First-principles data

We ran r²SCAN+U on CsMnO2 (space group I-42d, #122) and found that its average volume per atom is 18.9 Å³ per atom.
When Ti3Ag3C2 (space group R-3m, #166) is calculated with r²SCAN, the average volume per atom is 14.1 Å³ per atom.
When ScSnSe3 (space group P-31m, #162) is calculated with r²SCAN+rVV10, the average volume per atom is 27.0 Å³ per atom.
When Nb2CH2 (space group Fdd2, #43) is calculated with r²SCAN, the average volume per atom is 9.3 Å³ per atom.
When Y5Pt4AuSnSb4 (space group I-4, #82) is calculated with r²SCAN, the average volume per atom is 24.1 Å³ per atom.
When MoO3 (Pnma) is measured, the volume is 12.69 Å³/atom (diffraction). When MoO3 (space group Pmc21) is calculated with r²SCAN+U, the average volume per atom is 13.6 Å³ per atom.
We ran r²SCAN+rVV10 on ZnSn4Te5 (space group P3m1, #156) and found that its average volume per atom is 31.9 Å³ per atom.
We ran r²SCAN+rVV10 on BiSiTe3 (space group R-3, #148) and found that its average volume per atom is 33.6 Å³ per atom.